First-principles data

Cu$_2$Mg$_2$Hg$_3$CdGa$_2$Te$_{10}$ (C2) / r²SCAN / magnetic moment per atom: 0.0 μB/atom
NaBa$_4$Y$_2$B$_8$O$_{18}$IBr$_2$ (P4$_2$nm) / r²SCAN / magnetic moment per atom: 0.0 μB/atom
InGeAsS (R3m) / r2SCAN+rVV10 / magnetic moment per atom: 0.0 μB/atom
Al$_3$Ge$_2$Sb$_2$ (R3) / r²SCAN / magnetic moment per atom: 0.0 μB/atom
MgNi3O4 (I4/mmm) / r2SCAN+U / magnetic moment per atom: 0.0 μB/atom
HgSnF$_6$ (mercury tin fluoride) (P$\bar{1}$) / r²SCAN / magnetic moment per atom: 0.0 μB/atom
Fe3Ni2 (R-3m) / r²SCAN / magnetic moment per atom: 2.0 μB/atom [experiment: Fe0.6Ni0.4 (alloy, Fm-3m): saturation moment per atom 1.8 μB (experimental value quoted from Swartzendruber et al.)]
Ba$_2$TaMoO$_6$ (barium tantalum molybdenum oxide) (P4/mmm) / r²SCAN / magnetic moment per atom: 0.0 μB/atom